PET-OMat-S (machine-learned potential) run on tantalum vanadium molybdenum phosphide (Ta₂VMoP₄) (No. 6) finished: ΔEf = -0.73 eV per atom
optB88-vdW run on face-centered cubic aluminum, relaxed from fcc finished: average DOS within approximately ±0.2 eV of the Fermi level = 0.408 states/eV per atom, Fermi velocity averaged over the Fermi surface = 14.59 10⁵ m/s, modulus of rigidity (Hill average) = 18.49 GPa, modulus of elasticity (Hill average) = 50.89 GPa, energy relative to hcp = -31.28 meV/atom; vs expt.: shear modulus 26.1 GPa (293 K), Young's modulus 70 GPa (thin rod)
HSE06@PBE run on magnesium zirconium tin oxide (Mg₂ZrSnO₆) (No. 123) finished: calculated minimum direct energy gap = 2.351 eV
GLLB-SC run on Ga4AlAs5 (Cm) finished: orientationally averaged effective hole mass (harmonic average) = 0.115 m_0
DFT-PBE run on B27 titanium monosilicide, ε_[100] = +2%, uniaxial finished: lattice parameter a = 6.667 Å, cell parameter along the b axis = 3.620 Å, c-axis lattice parameter = 4.990 Å, ρ_calc = 4.189 g/cm^3, average nearest-neighbor distance = 2.484 Å, shortest center-to-vertex distance in the Si coordination polyhedron = 2.402 Å; vs expt.: TiSi (Pnma): a = 6.55, b = 3.64, c = 4.99 Å (published cell of synthetic TiSi, on the paper's own axes); unstrained TiSi (orthorhombic, Pnma): density 4.32 g/cm³ (theoretical density)
DFT-PBEsol run on Ta2O5 (Cmmm) finished: average volume per atom = 13.8 Å3/atom; vs expt.: Ta2O5 (Pmmm): volume 12.73 Å³/atom (diffraction)
DFT-PBE run on BaSrHfZrO6 (F-43m) (remark: doubtful: it includes the strain energy of another functional's geometry) finished: ΔEf = -3.28 eV per atom
DFT-PBEsol run on ZrNiAl intermetallic (No. 189), (112̄0) plane strained biaxially by +2%, remaining dimensions unchanged finished: calculated energy gap = 0.00 eV